Calculated properties

PBEsol predicts that LaCuGe in P-6m2 (+1.5% biaxial strain in the (0001) plane, other dimensions held) has a lowest zone-center optical phonon frequency (negative if imaginary) of 100.9 cm⁻¹.

LDA predicts that TiNb3S4Se4 in P3m1 has a magnetic moment of 0.00 Bohr magnetons per atom.

r2SCAN predicts that Cr<sub>5</sub>Al in C2/m has a Θ<sub>D</sub> (elastic) of 622.9 K.

r2SCAN gives pyrochlore indium germanate (-1.5% biaxial strain in the (111) plane) a cell volume per atom of 10.4 Å^3/atom. Experimentally, unstrained In2Ge2O7 (C2/m) has a volume of 12.73 Å³/atom (300 K, diffraction).

LDA gives Ni<sub>2</sub>CoCuIn<sub>2</sub> in P3m1 (+3% biaxial strain in the (0001) plane) a magnetic moment of 0.09 Bohr magnetons per atom.

r2SCAN predicts that YScIn<sub>2</sub>N<sub>4</sub> in R3m has a unit-cell parameter a of 3.329 Å, a length of lattice vector c of 64.27 Å, a density ρ of 6.775 g/cm³ and a mean nearest-neighbour (NN) spacing of 2.324 Å.

MACE-MPA-0 (machine-learned potential) predicts that Ba<sub>3</sub>PbO<sub>5</sub> in P-43m has a cell volume per atom of 22.0 Å^3/atom.

TASK predicts that CdAl<sub>4</sub>Sb<sub>4</sub>Se in R3m (-2.4% uniaxial strain along [11-20]) has an electron effective mass m* of 0.21 m₀.